Computed values

When NaAgH2O2 in Pm is calculated with DFT (PBE) (remark: doubtful: it includes the strain energy of another functional's geometry), the ΔE_f is -0.83 eV atom⁻¹.
We ran r2SCAN+rVV10 on monoclinic VMo2WTe8 in Pm (+2.4% (001) biaxial strain) and found that its mean atomic volume is 26.0 A^3/atom.
We ran DFT (PBEsol) on orthorhombic ordered Ta0.25Nb0.75O2 in Cmmm and found that its min. optical phonon freq. at Γ (imag. as negative) is 102.9 cm^-1.
We ran DFT-LDA on trigonal Na3ClI2 in P-3m1 and found that its electron effective mass is 0.31 mₑ.
When tetragonal Sn2BiNaO6 in P4/mmm is calculated with DFT (PBEsol), the mean atomic volume is 13.1 A^3/atom.
We ran DFT-LDA on a sheet of SnGeSe2 and found that its EA is 4.26 eV.
When AuLa (Cmcm) is measured, a = 3.95, b = 11.2, c = 4.78 Å (on the paper's own axes). When orthorhombic AuLa in Cmcm (+1% (001) biaxial strain) is calculated with DFT (r2SCAN), the lattice parameter a is 4.027 Å, the b is 11.66 Å, the lattice parameter c is 4.762 Å, the ρ is 9.980 g/cm3, the mean nearest-neighbor separation is 3.148 Å and the shortest bond length from La to its first coordination sphere is 3.168 Å.
We ran rSCAN on monoclinic ordered LiTa0.5Nb0.5O3 in C2 (uniaxial [001] strain of +1%) (remark: doubtful) and found that its harmonic average of the effective mass of holes over crystal directions is 1.508 mₑ.
We ran DFT (PBE) on rhombohedral ordered CdS0.8Se0.2 in R3m (under 2 GPa) and found that its lattice parameter a is 4.181 Å, its lattice parameter c is 51.27 Å, its ρ is 4.937 g/cm3, its mean nearest-neighbor separation is 2.548 Å, its shortest bond length from Se to its first coordination sphere is 2.616 Å and its longest Se–X distance (X = first-shell neighbor) is 2.646 Å.
We ran PBE+U on Cs2LiVO4 in Cmc21 (remark: doubtful) and found that its electron effective mass is 3.76 mₑ.
We ran DFT (PBE) on monoclinic Ga2FeMnF10 in C2/m (+1.5% (001) biaxial strain) and found that its lattice parameter a is 10.22 Å, its b is 3.844 Å, its lattice parameter c is 9.888 Å, its ρ is 3.831 g/cm3, its mean nearest-neighbor separation is 1.918 Å and its shortest bond length from Fe to its first coordination sphere is 1.917 Å.
When orthorhombic ordered Ta5Ge1.5Si1.5 in Fmm2 (uniaxial [001] strain of +1%) is calculated with DFT (PBE), the longest Ta–X distance (X = first-shell neighbor) is 3.471 Å and the ⟨ε_⊥⟩ is -0.262 %.
We ran DFT (r2SCAN) on orthorhombic Ti2HfBa3O9 in Cmmm and found that its electron effective mass is 0.73 mₑ.
When tetragonal AgGeAs in P42/mmc is calculated with DFT (PBEsol), the mean atomic volume is 21.9 A^3/atom.
Experimentally, Au5K (P6/mmm) has a = 5.663, c = 4.483 Å (diffraction). When hexagonal Au5K in P6/mmm is calculated with DFT (r2SCAN), the lattice parameter a is 5.739 Å, the ρ is 13.22 g/cm3 and the mean nearest-neighbor separation is 2.883 Å.
When hexagonal Ga2Ca in P6/mmm is calculated with PBE+D3, the mean atomic volume is 22.2 A^3/atom.
We ran PET-MAD-S 1.6 (machine-learned potential) on monoclinic MoWTaP3 in Cm and found that its min. optical phonon freq. at Γ (imag. as negative) is 121.8 cm^-1.
When Cs2PtBr6 in Fm-3m is calculated with DFT-LDA (remark: doubtful), the harmonic average of the effective mass of holes over crystal directions is 1.555 mₑ.
When hexagonal SnGaTi6 in P-6m2 is calculated with DFT-LDA (remark: doubtful: it includes the strain energy of another functional's geometry), the ΔE_f is -0.32 eV atom⁻¹.
We ran DFT (PBEsol) on hexagonal WNbTe4 in P-6m2 and found that its electronic DOS in a window of about ±0.2 eV centered on the Fermi energy is 0.581 states/eV per atom.
When Na4NiPdAs4 in C2/m is calculated with DFT (PBEsol), the mean atomic volume is 21.3 A^3/atom.
We ran DFT (r2SCAN) on cubic Ru2TaTi in Fm-3m and found that its isotropic Poisson ratio (VRH) is 0.350, its longitudinal sound velocity v_l (polycrystalline) is 5.531 km/s, its polycrystalline transverse sound velocity is 2.654 km/s and its elastic Debye temperature θ_D is 359.2 K.
When rhombohedral ordered W0.25Mo0.75O2 in R-3 is calculated with LAK, the net spin moment is 0.67 μB/atom.
When monoclinic ordered Sn0.5Ge0.5S0.25Se0.75 in Pm (+1.5% (001) biaxial strain) is calculated with revPBE, the computed E_g is 0.95 eV.
We ran PET-OMat-S (machine-learned potential) on rhombohedral SnMgO3 in R3c (remark: without LO-TO splitting) and found that its ω_max(Γ) is 641 cm^-1.
When tetragonal Mg2GePBr3 in P4/mmm (in the unit cell of Mg2SnPBr3) is calculated with DFT (PBEsol), the computed E_g is 0.00 eV.
When rhombohedral BiTlSe2 in R-3m is calculated with DFT (r2SCAN), the mean atomic volume is 30.2 A^3/atom.
Measurements on Co (Im-3m) find an ordered moment of 1.7 μB (film, for Co). When bcc Co is calculated with DFT (PBEsol), the electronic DOS in a window of about ±0.2 eV centered on the Fermi energy is 1.562 states/eV per atom, the average v_F is 3.125 10⁵ m/s, the spin polarisation in the vicinity of the Fermi level is -82.81 % and the maximum atom-resolved spin moment is 1.755 Bohr magnetons.
We ran GLLB-SC on 2H-CuScO2 in P63/mmc (-3% biaxial strain in the (0001) plane, other dimensions held) (remark: doubtful) and found that its harmonic average of the effective mass of holes over crystal directions is 5.338 mₑ.
When alpha-GaAsO4 (uniaxial [11-20] strain of -2.4%) is calculated with DFT (PBEsol), the electron effective mass is 0.41 mₑ.
We ran CHGNet 0.3.0 (machine-learned potential) on cubic BiNbBaNaO6 in F-43m (under 8 GPa) and found that its mean atomic volume is 14.4 A^3/atom.
When YPd2Si2 in I4/mmm is calculated with PET-MAD-S 1.6 (machine-learned potential), the bulk modulus B is 129 GPa.